DFT results

When neutral antisite Ga on the As sublattice (Ga_As) (next to 1 Al, 2 Ga and 1 In) in AlAs5Ga3In (P1) (calculated in a cell of 30 atoms) is calculated with HSE (remark: doubtful: the moment doesn't fit the electron count, so bands are partly filled on this k-mesh), the calculated widest gap near the Fermi level is 0.406 eV, the calculated gap between filled and empty levels is 0.000 eV, the net spin moment of the cell is 0.999 μB and the largest spin moment on one atom is 0.117 μB.

When neutral antisite In on the Sb sublattice (In_Sb) in As2Ga2InSb (Cm) ((001) biaxial strain ε = -1% (indexed on the ordered crystal's axes), 30 atoms per cell) is calculated with HSEsol (remark: doubtful: the step to a band edge, which was taken from another method's bands, may not hold here), the calculated widest gap near the Fermi level is 0.537 eV and the calculated gap between filled and empty levels is 0.537 eV.

When a neutral Sn-on-Si antisite in SnSi3C4 (P-43m) (64-atom cell) is calculated with r²SCAN, the calculated widest gap near the Fermi level is 1.946 eV and the calculated gap between filled and empty levels is 1.946 eV.

We ran GGA-PBEsol on Ge3Si7 (Cm) and found that its calculated widest gap near the Fermi level is 0.454 eV and its calculated gap between filled and empty levels is 0.454 eV. Experiment gives Si0.70Ge0.30 (alloy, amorphous) an optical gap of 1.5 eV (film, hydrogenated amorphous alloy).

When neutral antisite Te on the Se sublattice (Te_Se) (site 1 of 2) in Ga4SSe2Te (P3m1) (calculated in a cell of 32 atoms) is calculated with HSE06@PBE, the calculated widest gap near the Fermi level is 1.086 eV and the calculated gap between filled and empty levels is 1.086 eV.

We ran GGA-PBEsol on a neutral S vacancy (site 2 of 2) in a sheet of Hf3S4Se2 (27-atom cell) and found that its calculated widest gap near the Fermi level is 0.869 eV and its calculated gap between filled and empty levels is 0.000 eV.

When a neutral Ba vacancy defect (Vac_Ba) in perovskite BaS3Zr (Pnma) (calculated in a cell of 40 atoms) is calculated with r²SCAN, the calculated widest gap near the Fermi level is 1.236 eV and the calculated gap between filled and empty levels is 0.000 eV. As measured, undoped BaS3Zr (Pnma) has a band gap of 1.92 eV (single crystal, 295 K, band-to-band photoluminescence).

When zinc-blende AlAs is calculated with optB88-vdW, the calculated widest gap near the Fermi level is 1.586 eV and the calculated gap between filled and empty levels is 1.586 eV. In the lab, it shows a band gap of 2.2 eV (298 K).